4H-SiC (P63mc) (+1.2% biaxial strain in the (0001) plane) was studied in PBE, where its E_strained − E_unstrained equals 5.122 meV atom⁻¹ and its avg. in-plane stress (+ = tension) equals 6.626 GPa.
Experiment gives unstrained Si2N2O (sinoite, Cmc21) a refractive index of 1.74 (at 589 nm, least principal value). Within PBEsol, sinoite (disilicon dinitride oxide) (+1% uniaxial strain along [001]) is found to have a wavenumber of the lowest-lying optical phonon at the Brillouin zone centre (negative if imaginary) of 168.4 cm⁻¹, a ⟨ε∞⟩ of 3.389 and a static refractive index n(0) averaged over directions of 1.841.
Zr2SiGe (Pmn21) was studied in LDA, where its atomic volume equals 17 Å³/atom.
In the lab, Nb5N6 (P63/mcm) shows a = 5.193, c = 10.38 Å (diffraction). Within PBE, Nb₅N₆ (P6₃/mcm) is found to have a lattice parameter a of 5.215 Å, a lattice parameter c of 10.38 Å, a calculated density of 7.449 g/cm3 and an average nearest-neighbour interatomic distance of 2.152 Å.
Within PET-OMat-S (machine-learned potential), Pb₃Zr₂Te₇ (I4/mmm) is found to have an atomic volume of 35 Å³/atom.
TiWGe (P-62m) was studied in PET-OMat-S (machine-learned potential), where its bulk modulus B0 equals 185 GPa.
Within PBEsol, germanium nitride (Ge₃N₄) (I-43d) (+1.2% uniaxial strain along [110]) (remark: doubtful) is found to have a harmonic mean of the directional hole effective masses of 1.502 m0.
Within PBEsol, Pb₂TiReO₆ (Fm-3m) (remark: doubtful) is found to have an electronic density of states near the Fermi level (within about 0.2 eV) of 0.436 states/eV per atom.
Within LDA, Li₂BiF₅ (I4/m) (remark: doubtful: the cell may not be fully relaxed) is found to have a lattice parameter a of 7.180 Å, a lattice parameter c of 4.634 Å and a calculated density of 4.419 g/cm3.
Within optB88-vdW, Al4ZrC4 (P-3m1) (remark: doubtful: it includes the strain energy of another functional's geometry) is found to have a heat of formation of -0.5 eV per atom.
Within PBE+rVV10L, TaNb₂CN₂ (C2/m) (at 8 GPa) is found to have an electronic density of states near the Fermi level (within about 0.4 eV) of 0.414 states/eV per atom.
Within PBEsol, In2PAs (P-4m2) is found to have a bulk modulus B0 of 59 GPa.
SnSi₃C₂Ge₂ (Pmm2) was studied in PBEsol, where its atomic volume equals 17 Å³/atom.
Cs₂Zn₃GeAs₄ (C222) was studied in PBE, where its heat of formation equals -0.4 eV per atom.
HfTiC2 (P4/mmm) was studied in PBE, where its atomic volume equals 11 Å³/atom.
Ga2AlPAs2 (I-4m2) was studied in LDA, where its heat of formation equals -0.4 eV per atom.